Computed values

r2SCAN run on cubic GaNiAs (space group F-43m, no. 216) finished: computed band gap = 0.00 eV
vdW-DF-C09 run on Bi2RuVO6 (space group P4/mmm) finished: magnetic moment = 0.06 μB per atom
SevenNet-0 (machine-learned potential) run on CuScO2 (space group P-6m2) finished: volume = 12.7 Å³ per atom; vs measured: CuScO2 (P63/mmc): volume 12.74 Å³/atom (290 K, diffraction)
PBEsol run on fcc Ru finished: volume = 13.4 Å³ per atom; vs measured: Ru (P63/mmc): volume 13.55 Å³/atom (diffraction)
PET-MAD-S 1.6 (machine-learned potential) run on rhombohedral LiNaAs2F12 (space group R-3m, no. 166), at 3 gigapascals finished: volume = 13.5 Å³ per atom
PET-OMAD-S (machine-learned potential) run on trigonal Si2CGe (space group P3m1, no. 156), (0001)-plane biaxial strain: +3% finished: volume = 16.3 Å³ per atom
r2SCAN run on hexagonal SrBa3H6N2Se12 (space group P-6, no. 174), at 8 gigapascals finished: volume = 19.7 Å³ per atom
MACE-MPA-0 (machine-learned potential) run on tetragonal In3AsSb2 (space group I-4m2, no. 119) finished: lowest optical phonon at the zone centre (negative if imaginary) = 43.67 cm⁻¹